Simulation summary

* orthorhombic As3 Ga4 P1 [Pmm2]: CHGNet 0.3.0 (machine-learned potential) volume 22.9 Å3/atom
* triclinic Ag2 Ga1 Lu1 O4 [P-1], P-1 order: MACE-MPA-0 (machine-learned potential) Voigt–Reuss–Hill shear modulus 40.49 GPa, Young's modulus E in the Hill approximation 109.4 GPa, largest normal-mode wavenumber at the simulation cell's Brillouin-zone center 595.5 cm⁻¹, total-energy difference E − E(ordered C2/m) -8.626 meV per atom
* NaCl-type RbH, -3% biaxial strain in the (001) plane, other dimensions held: DFT (LDA) electron band mass 0.43 mₑ
* orthorhombic O6 Pb2 Ti1 Zr1 [Pmm2]: DFT-r2SCAN ΔEf -2.62 eV per atom
* rhombohedral InSe: PBE+D3(BJ) D_calc 5.487 g/cm3, mean nearest-neighbour distance 2.662 Å, a 4.038 Å, cell parameter along the c axis 24.92 Å, shortest distance between indium and a neighbouring atom 2.662 Å; vs expt.: density = 5.59 g/cm³ (rhombohedral), a = 4, c = 24.946 Å (γ-3R, single crystal)
* Ga2AlSb3 [P3m1]: SevenNet-l3i5 (machine-learned potential) Voigt–Reuss–Hill shear modulus 16.93 GPa, Young's modulus E in the Hill approximation 43.03 GPa, stiffness matrix element C11 55.81 GPa, stiffness matrix element C12 20.01 GPa, stiffness matrix element C13 17.58 GPa, stiffness matrix element C33 60.04 GPa
* orthorhombic Al1 O6 Pb2 Ta1 [Pmm2]: DFT-r2SCAN (remark: doubtful) electron band mass 0.55 mₑ
* trigonal S2 Zr1 [P-3m1], at 3 GPa: DFT (LDA) bulk modulus B 66 GPa; vs expt.: S2 Zr1 (P-3m1): bulk modulus = 32.7 GPa (powder, synchrotron XRD without pressure medium)
* GaSe, sheet: PW91 electron band mass 0.15 mₑ
* orthorhombic Ni1 Pt1 Si3 [Pnma]: DFT-PBE a 15.10 Å, unit-cell edge length b 3.191 Å, cell parameter along the c axis 6.063 Å
* orthorhombic Ca1 Hf2 O6 Pb1 [Amm2]: DFT-r2SCAN electron band mass 0.77 mₑ
* orthorhombic Al1 In1 P1 Sb1 [Pmm2], -2% uniaxial strain along [001]: DFT-PBEsol longest P–neighbour distance in the first coordination sphere 2.577 Å, mean transverse normal strain 0.691 %
* tetragonal Ge1 Sn1 [I-4m2]: DFT-PBE a 5.555 Å, cell parameter along the c axis 3.081 Å, D_calc 6.686 g/cm3, mean nearest-neighbour distance 2.882 Å, min. Ge–1NN distance 2.882 Å, longest Ge–neighbour distance in the first coordination sphere 3.081 Å
* orthorhombic Ni1 Si1 [Pmmn]: DFT-PBEsol density of states within about 0.2 eV of the Fermi energy 0.290 states/eV per atom, avg. Fermi velocity vF 5.759 10⁵ m/s
* orthorhombic Al4 Ga1 P5 [Imm2], -0.5% uniaxial strain along [010]: GFN1-xTB (tight binding) energy relative to the unstrained structure 0.169 meV per atom, uniaxial tensile stress (negative in compression) -0.517 GPa
* ZrGa2-type TiAl2, on the lattice of MoAl2: DFT-r2SCAN density of states within about 0.2 eV of the Fermi energy 0.482 states/eV per atom